Computed values

IrRhPt$_{10}$ [C2/m, #12], (001) biaxial strain, ε = +1.5% by r2SCAN => calculated band gap 0.00 eV
ZrTa$_3$Cr$_8$ [P$\bar{4}$m2, #115] by r2SCAN => calculated band gap 0.00 eV
Si$_5$C [Imm2, #44] by HSE06 (remark: doubtful) => calculated band gap 0.22 eV
ordered Sn$_{0.25}$Ge$_{0.75}$ [P3m1, #156], -2% strain applied along the [11$\bar{2}$0] axis by r2SCAN => calculated band gap 0.00 eV
ordered In$_{0.25}$Ga$_{0.75}$N [R3m, #160] by HSE06 => calculated band gap 1.75 eV; vs measured: In0.25Ga0.75N (alloy, wurtzite, P63mc): band gap = 2.71 eV (film, spectroscopic ellipsometry)
Ge$_3$SeS$_5$ [P3m1, #156] by rVV10 => calculated band gap 0.00 eV
Be$_3$MgTe$_4$ [P$\bar{4}$3m, #215] by HSE06 => calculated band gap 2.81 eV
silyl chloride [Cmc2$_1$, #36], at 4 gigapascals by HSE06+D3 => calculated band gap 6.40 eV
HfAuAl [P$\bar{6}$2m, #189] by PBEsol => calculated band gap 0.00 eV
VGa [Cmcm], +1.5% biaxial strain in the (001) plane, other dimensions held by HSE06 => calculated band gap 0.00 eV; vs measured: unstrained VGa (phase not stated): band gap = 0 eV (a metal, no gap)
Ir$_3$Au [R$\bar{3}$m, #166] by r2SCAN+SOC => calculated band gap 0.00 eV
BaSrAu$_2$Sn [C2, #5] by BEEF-vdW => calculated band gap 0.00 eV
TiRhPtIn [I$\bar{4}$m2, #119], constrained to the ScRhPtIn lattice by HSE12s => calculated band gap 0.00 eV
MgZr2Rh [P4mm], at 1.5 GPa by HSE06 => calculated band gap 0.00 eV
In$_5$AlP$_4$Sb$_2$ [P3m1, #156], -0.75% strain applied along the [1$\bar{1}$00] axis by PBEsol => calculated band gap 0.00 eV
Ag$_2$Hg$_2$Sc$_2$TeS$_5$ [P1, #1] by HISS => calculated band gap 1.92 eV
Cs$_2$SnCl$_2$I$_2$ [I4/mmm, #139], (100) biaxial strain, ε = +0.8% by TASK => calculated band gap 2.51 eV; vs measured: unstrained Cs2SnCl2I2 (I4/mmm): optical gap = 2.62 eV (powder, diffuse reflectance)
ordered Mg$_{0.75}$Hg$_{0.25}$S [Cmmm, #65] by LDA => calculated band gap 0.27 eV
Ca$_2$In$_3$GaTe$_8$ [Pm, #6] by r2SCAN => calculated band gap 1.01 eV
ZrPtNi$_4$ [F$\bar{4}$3m, #216], at 2.5 gigapascals by HSE06 => calculated band gap 0.00 eV
scheelite strontium tungsten oxide [I4$_1$/a, #88], +0.8% strain applied along the [110] axis by HSE06 => calculated band gap 6.05 eV
Sc$_2$InGaN$_4$ [Pm, #6], constrained to the Sc$_2$InAlN$_4$ lattice by WC => calculated band gap 1.61 eV
BaMnSO [P2$_1$/m, #11] by HSE06 => calculated band gap 3.15 eV
In$_2$GaAlSb$_2$As$_2$ [P1, #1] by HISS+SOC => calculated band gap 1.18 eV